Computed values

Calculations on Sb₂O₅ in C222₁, No. 20 with HSE yield a theoretical smallest direct band-gap energy E_g,dir of 3.29 eV, a theoretical E_gap with SO coupling of 3.29 eV, a crystal density of 5.97 g cm⁻³ and an energy relative to competing phases of -95 meV/atom. In the lab, Sb2O5 (C2/c) shows a density of 6.7 g/cm³. In the lab, Sb2O5 (phase not stated) shows a band gap of 3.0 eV (anodic passive film on the metal).

Calculations on TlCd2O2(BO3) in P2/m with HSE yield a theoretical smallest direct band-gap energy E_g,dir of 1.79 eV and a theoretical E_gap with SO coupling of 1.79 eV.

Calculations on Gd₂Cr₃O₁₂ in C2/c, No. 15 with HSE yield a theoretical smallest direct band-gap energy E_g,dir of 3.58 eV.

Calculations on KTl₃Cl₄ in Im3̄m, No. 229 with r²SCAN+rVV10 yield a theoretical smallest direct band-gap energy E_g,dir of 2.48 eV.

Calculations on Ag₂ZnSnS₄ in Pm, No. 6 with HSE yield a theoretical smallest direct band-gap energy E_g,dir of 1.43 eV and a theoretical E_gap with SO coupling of 0.96 eV.

With HSE, we obtain for Mg3WO6 in R-3 a theoretical smallest direct band-gap energy E_g,dir of 4.88 eV and a theoretical E_gap with SO coupling of 4.74 eV.

With HSE, we obtain for TaNb₃O₆ in R3̄, No. 148 a theoretical smallest direct band-gap energy E_g,dir of 1.02 eV.

With HSE, we obtain for InGa₃As₄ in I4̄2m, No. 121 a theoretical smallest direct band-gap energy E_g,dir of 1.08 eV. As measured, In0.25Ga0.75As (alloy, F-43m) has a band gap of 1.18 eV (film, strained on GaAs, optical measurement).

With HSE, we obtain for Pb₂HfO₆ in Pbcn, No. 60 a theoretical smallest direct band-gap energy E_g,dir of 2.14 eV.

With HSE, we obtain for VS in Pmmn, No. 59 a theoretical smallest direct band-gap energy E_g,dir of 2.42 eV.

With r²SCAN+U, we obtain for YW₂MoO₈ in P2/c, No. 13 a theoretical smallest direct band-gap energy E_g,dir of 1.76 eV.

With HSE, we obtain for CsTaMo₃Se₆S₂ in P6̄m2, No. 187 a theoretical smallest direct band-gap energy E_g,dir of 1.89 eV and a theoretical E_gap with SO coupling of 1.76 eV.

With HSE, we obtain for Mn(SCN)₂ in C2/m, No. 12 a theoretical smallest direct band-gap energy E_g,dir of 3.91 eV.

Calculations on Zr3GeO8 in I-42m with HSE yield a theoretical smallest direct band-gap energy E_g,dir of 5.92 eV and a theoretical E_gap with SO coupling of 5.72 eV.

With HSE, we obtain for Cs₂Li₂Ba₂MgF₁₀ in I4/mmm, No. 139 a theoretical smallest direct band-gap energy E_g,dir of 7.97 eV.

Calculations on NdBO₃ in Pnma, No. 62 with HSE (remark: 4f levels left out) yield a theoretical smallest direct band-gap energy E_g,dir of 6.39 eV.

With HSE, we obtain for wurtzite GeSi in P63mc a theoretical smallest direct band-gap energy E_g,dir of 1.06 eV, a theoretical E_gap with SO coupling of 0.90 eV, a crystal density of 3.91 g cm⁻³ and an energy relative to competing phases of 32 meV/atom. In the lab, Si0.5Ge0.5 (alloy, amorphous) shows an optical gap of 1.45 eV (film, hydrogenated a-Si,Ge:H, about 50 at.% Ge, glow discharge, Tauc plot).

Calculations on NaCaSb in P6̄2m, No. 189 with HSE yield a theoretical smallest direct band-gap energy E_g,dir of 1.51 eV and a theoretical E_gap with SO coupling of 1.37 eV.

With HSE, we obtain for BaWS₄ in Pnma, No. 62 a theoretical smallest direct band-gap energy E_g,dir of 2.34 eV and a theoretical E_gap with SO coupling of 2.18 eV.

With GGA-PBEsol, we obtain for Y₃AuO₆ in Cmmm, No. 65 a theoretical smallest direct band-gap energy E_g,dir of 2.55 eV.

Calculations on rock-salt CaO in Fm-3m with HSE yield a theoretical smallest direct band-gap energy E_g,dir of 5.73 eV, a crystal density of 3.37 g cm⁻³ and an energy relative to competing phases of -919 meV/atom. In the lab, CaO (Fm-3m) shows a smallest direct gap of 7.08 eV (assigned to Γ though others put the least direct gap at X, at an unstated temperature) and a density of 3.3 g/cm³ (298 K).

Calculations on Rh4GeO8 in F-43m with HSE yield a theoretical smallest direct band-gap energy E_g,dir of 2.37 eV, a crystal density of 6.77 g cm⁻³ and an energy relative to competing phases of 89 meV/atom.

Calculations on Na₂Sn(OH)₆ in R3̄, No. 148 with HSE yield a theoretical smallest direct band-gap energy E_g,dir of 5.57 eV and a theoretical E_gap with SO coupling of 5.40 eV.

Calculations on MnV₂S₃ in Immm, No. 71 with HSE yield a theoretical smallest direct band-gap energy E_g,dir of 2.93 eV.